First-principles data

compound & symmetry & system & measured & method & remark & result \\
\hline
MgZnTe2 & P-4m2 & +0.5% biaxial strain in the (100) plane & - & DFT (r2SCAN) & - & lattice parameter c 6.368 angstrom; density 4.575 g cm⁻³; average nearest-neighbour interatomic distance 2.702 angstrom; shortest Te–X distance (X in the first shell) 2.673 angstrom; longest Te–neighbour distance in the first coordination sphere 2.787 angstrom; strain perpendicular to the (100) plane -0.379 % \\
Pb₄CdSnS₆ & #164 & - & - & PET-MAD-S 1.6 (machine-learned potential) & - & lowest q = 0 optical phonon frequency ν_opt (minus sign if imaginary) 28.26 cm-1 \\
In₂Al₃P₃Sb₂ & #160 & fixed Ga₂Al₃P₃Sb₂ cell & - & PET-OMAD-S (machine-learned potential) & without LO-TO splitting & highest-frequency Γ mode without LO–TO splitting 463 cm-1 \\
β′-molybdenum trioxide & - & shear strain of +4.5% between the [010] and [001] directions & unstrained MoO3 (Pnma): highest zone-centre phonon = 996 cm⁻¹ (298 K, b_u Mo-O stretch, infrared) & DFT-PBEsol & without LO-TO splitting & highest-frequency Γ mode without LO–TO splitting 1017 cm-1 \\
Pb₄SnSSe₄ & #160 & - & - & DFT (r2SCAN) & without LO-TO splitting & highest-frequency Γ mode without LO–TO splitting 204 cm-1 \\
InAlSb2 & R3m & +1.5% biaxial strain in the (0001) plane & - & PET-OMAD-S (machine-learned potential) & - & strain energy per atom 4.395 meV atom⁻¹; direction-averaged in-plane stress σip (positive for tension) 1.474 GPa \\
Ba₂NI & #166 & - & - & PET-OMAD-S (machine-learned potential) & - & lowest q = 0 optical phonon frequency ν_opt (minus sign if imaginary) 52.62 cm-1 \\
AcHgO₆I & #149 & (0001) plane strained biaxially by +1.5% & - & DFT-PBEsol & - & average volume per atom 15.7 A^3/atom \\
Mg₃Cd₂Se₅ & #119 & - & - & DFT (r2SCAN) & - & formation energy -1.18 eV/atom \\
SrLa₂ZrO₆ & #146 & - & - & optB86b-vdW & - & formation energy -3.55 eV/atom \\
potassium hexafluorotantalate & #166 & - & - & DFT (r2SCAN) & - & average volume per atom 15.5 A^3/atom \\
In₄AlAs₅ & #160 & - & - & r2SCAN+rVV10+SOC & - & electron effective mass 0.03 m_e \\
BaAu₂SnS₂Se₂ & #5 & - & - & DFT (r2SCAN) & - & formation energy -0.86 eV/atom \\
AgGePSe & R3m & - & - & PET-OMat-S (machine-learned potential) & - & formation energy -0.05 eV/atom \\
Pt₄SiGe₃ & #6 & - & - & AM05 & - & near-Fermi-level density of states (DOS, window half-width ≈ 0.4 eV) 0.272 states/eV per atom \\
Sr₂Fe₂OSe₂F₂ & #139 & under 8 GPa pressure & - & hybrid DFT (HSE06) & - & largest local spin magnetic moment μ_spin 3.471 μ_B \\
WRe2S2Se4 & Cm & - & - & DFT (r2SCAN) & doubtful: the gap is so narrow that the bands may be inverted & electron effective mass 0.87 m_e \\
Pb₂HfGeN₄ & #8 & - & - & DFT (r2SCAN) & - & electron effective mass 0.53 m_e \\
MgZnSSe & #160 & (101̄0) plane strained biaxially by +1.5% & - & DFT (LDA) & - & strain energy per atom 3.137 meV atom⁻¹; direction-averaged in-plane stress σip (positive for tension) 1.517 GPa \\
Cs2BiSbN2 & Cm & - & - & HSEsol & - & average volume per atom 37.0 A^3/atom \\
Nb₃Mo₅ & #38 & - & - & DFT (r2SCAN) & - & average volume per atom 16.4 A^3/atom \\
Ba₂SrSi₆ & #148 & - & - & DFT (LDA) & - & bulk elastic modulus 61 GPa \\
Co & Pm-3n & - & Co (P63/mmc): ordered moment = 1.72 μB (for Co, 0 K, neutron diffraction) & WC & - & near-Fermi-level density of states (DOS, window half-width ≈ 0.2 eV) 1.209 states/eV per atom; spin polarization P close to the Fermi level -76.05 %; largest local spin magnetic moment μ_spin 1.751 μ_B \\
MoAl₄ & #166 & - & - & AM05 & - & theoretical band-gap energy 0.00 eV \\
AgPt₃ & #47 & - & - & DFT-PBEsol & - & near-Fermi-level density of states (DOS, window half-width ≈ 0.2 eV) 1.287 states/eV per atom; mean carrier speed at the Fermi energy 3.084 10⁵ m/s; ħω_p (directional average) 5.838 eV; ρ × λ (directional average) 6.588 10⁻¹⁶ Ω m² \\
MgHg3S4 & P-43m & - & - & rSCAN & - & electron effective mass 0.10 m_e \\
2H delafossite YCuO₂ & - & +1.6% uniaxial deformation along [0001], cell otherwise fixed & - & DFT (r2SCAN) & - & strain energy per atom 3.457 meV atom⁻¹; uniaxial stress (tension positive) 4.473 GPa \\
HfZrSn2Se4Te4 & C2/m & - & - & optB86b-vdW & - & theoretical band-gap energy 0.00 eV \\
Sr₂ThCu₂S₅ & #12 & - & - & rev-vdW-DF2 & - & reciprocal of the direction-averaged inverse hole effective mass 0.680 m_e \\
Sc₃AlN & #194 & - & - & DFT (LDA) & - & formation energy -1.20 eV/atom \\
Cu₂AlGaTe₄ & #82 & - & Cu2AlGaTe4 (alloy, I-42d): band gap = 1.42 eV (nanostructure) & PBEsol+U & - & theoretical band-gap energy 0.85 eV \\
Rh₂CdHg₃ & #65 & - & - & r2SCAN+D3(BJ) & - & formation energy 0.03 eV/atom \\